{"formula": "β1-NiZn", "sg": "P4/mmm", "xc": "DFT-r2SCAN", "volume [Å³ per atom]": 11.6, "lab value": "volume 12.19 Å³/atom (diffraction)"}
{"formula": "ScTi2Co2 intermetallic", "sg": "I4/mmm", "xc": "DFT-r2SCAN", "volume [Å³ per atom]": 15.8}
{"formula": "Ti6Fe7Al16 intermetallic", "sg": "Fm-3m", "xc": "DFT-r2SCAN", "volume [Å³ per atom]": 14.4}
{"formula": "Ho3Ag3Ga8 intermetallic", "sg": "Immm", "xc": "DFT-r2SCAN", "volume [Å³ per atom]": 18.5}
{"formula": "RbV5Se8", "sg": "C2/m", "xc": "DFT-r2SCAN", "volume [Å³ per atom]": 21.8}
{"formula": "potassium lithium magnesium chloride (KLiMgCl4)", "sg": "P2_1/m", "xc": "r2SCAN+rVV10", "volume [Å³ per atom]": 24.6}
{"formula": "HfFe4Cu intermetallic", "sg": "F-43m", "xc": "DFT-r2SCAN", "volume [Å³ per atom]": 13.4}
{"formula": "DyMoO4Br", "sg": "P-1", "xc": "DFT-r2SCAN", "volume [Å³ per atom]": 17.6}